DFT results

r2SCAN meta-GGA run on AlBNSb in P3m1, no. 156 finished: density of states within about 0.2 eV of the Fermi energy = 0.073 states/eV per atom, Hill shear modulus = 54.03 GPa, VRH-averaged elastic modulus E = 141.3 GPa, stiffness matrix element C11 = 260.4 GPa, stiffness matrix element C12 = 79.75 GPa, stiffness matrix element C13 = 38.47 GPa
GGA-PBE run on Sr₂SbH in P4/mmm, no. 123, on the lattice of Sr2SbF finished: calculated E_gap = 0.00 eV
GGA-PBEsol run on CsVBr3 in P63/mmc (remark: doubtful) finished: volume = 30.9 A^3/atom [observed: volume = 31.36 Å³/atom (diffraction)]
PET-OMat-S+D3(BJ) (machine-learned potential) run on ZnSnS3 in R3c finished: E − E(P3m1) = 17.73 meV per atom
GGA-PBE run on AgBiPCl in Pm, at 1.5 GPa finished: length of lattice vector a = 3.933 Å, b = 4.091 Å, c-axis lattice parameter = 11.56 Å, volumetric mass density = 6.940 g/cc, nearest-neighbor distance averaged over all atoms = 2.661 Å
optB86b-vdW run on Ti₃C₂ in R3m, no. 160, +2% biaxial strain in the (0001) plane finished: density of states within about 0.2 eV of the Fermi energy = 0.460 states/eV per atom
HSE06@PBE run on boron nitride, atomically thin sheet, +0.75% biaxial strain in its plane finished: CBM depth below vacuum = 0.99 eV
GGA-PBEsol run on FeCoNi2 in Pmm2, +2.4% biaxial strain in the (100) plane finished: maximum first-shell bond length around nickel = 2.551 Å, ε_⊥ (normal to the (100) plane) = -2.906 %
GGA-PBE run on Hf in Im-3m finished: density of states within about 0.2 eV of the Fermi energy = 1.908 states/eV per atom, energy relative to hcp = 182.1 meV per atom
HSEsol run on GeZnSSe in P-6m2, on the lattice of SnZnSSe (remark: doubtful: the step to a band edge, which was taken from another method's bands, may not hold here) finished: calculated E_g (direct) = 0.961 eV
r²SCAN+rVV10 run on Ti3Pt3GeSi2 in P-62m finished: formation energy from the elements = -0.97 eV/atom
GGA-PBEsol run on GaAl2P2Sb in P3m1 finished: Hill shear modulus = 36.46 GPa, VRH-averaged elastic modulus E = 93.15 GPa, stiffness matrix element C11 = 120.9 GPa, stiffness matrix element C12 = 46.30 GPa, stiffness matrix element C13 = 37.08 GPa, stiffness matrix element C33 = 145.5 GPa
r2SCAN meta-GGA run on gold finished: bulk modulus K = 154 GPa [observed: bulk modulus = 171 GPa (fcc, 298 K, from elastic constants)]
GGA-PBE run on Mo₄InSe₈ in F-43m, no. 216, +3% uniaxial strain along [110] (remark: doubtful: the cells may differ in a second way, such as a distortion that only some of them made, so their differences needn't come from the stated change) finished: largest single-site spin moment (m_max) = 0.138 μ_B
GGA-PBE run on AsFeO₃ in R3m, no. 160, +6.75% shear strain between [1-100] and [0001] finished: net spin moment = 0.00 μ_B/atom
LAK run on Pb₃HfSn₂O₉ in Cmmm, no. 65 (remark: doubtful) finished: hole conductivity effective mass (directional harmonic mean) = 1.791 m_e